Computed values

* lithium metathiogermanate (Li2GeS3) [Cmc21]: perturbation theory (r2SCAN) electronic dielectric constant supplied to AMSET 4.4
* Cu4Zn3Ga2 [R-3m]: phonons alone in r2SCAN, at 300 K electron MFP at room temperature (r²SCAN, incl. SOC correction if any) 13.9 nm, phonon-limited electrical resistivity at room temperature 7.00 μΩ·cm
* MgGe2O5 [Pbam]: HSE06 ΔHf -1.96 eV per atom
* Ca5Sn2As6 [Pbam]: HSE06 magnetic moment 0.00 Bohr magnetons per atom
* chalcopyrite CuGaTe2 [I-42d]: r2SCAN+rVV10 with the gap of HSE06, with independent particles max. principal optical refractive index extrapolated to zero photon energy 3.19, WDD single-effective-oscillator energy Eo 3.6 eV
* aluminum chloride (AlCl3) [C2/m], (100) surface plane: r2SCAN+rVV10 surface formation energy 0.14 J m⁻²
* Ag2CdSiSeS3 [Pc]: r2SCAN+rVV10 volume 22.7 A^3/atom
* Cs2Ag2TiS4 [P42/mcm]: Boltzmann transport with scattering in proportion to the density of states (r2SCAN's bands fitted to HSE06's, with spin-orbit coupling) thermopower at 600 K for electron doping of 10²¹ cm⁻³ in the DOS scattering model 32 uV/K, thermoelectric power for 10²¹ holes/cm³ at 600 K assuming a relaxation time inversely proportional to the density of states -11 uV/K
* Bi2CoFeO6 [P4mm]: HSE06 calculated band gap Eg 2.67 eV
* Ce3Ga(110) slab [Pm-3m]: r²SCAN surface formation energy 1.15 J m⁻²
* InGaS3 [Cmc21]: HSE06+D3 calculated band gap Eg 2.86 eV [measured: InGaS3 (P61): band gap 2.73 eV (imaging spectroscopic ellipsometry)]
* cubic Y2O3 [Ia-3]: r2SCANh calculated minimum direct energy gap 5.52 eV, density ρ 5.05 g/cm3, ΔE vs. competing phases -570 meV per atom [measured: band gap 5.7 eV, density 5.03 g/cm³ (bcc)]
* In2ZrF6 [P-3m1]: HSE06+D3 magnetic moment 0.00 Bohr magnetons per atom
* La3HgO2(001) slab [Immm]: r²SCAN surface formation energy 0.83 J m⁻²
* SnTa2Se4 [Imm2]: r2SCAN+rVV10 volume 23.4 A^3/atom
* double perovskite strontium copper tungstate: r2SCAN+U net magnetization 0.00 T, energy by which FM order is favored over the best competing order -16 meV per magnetic atom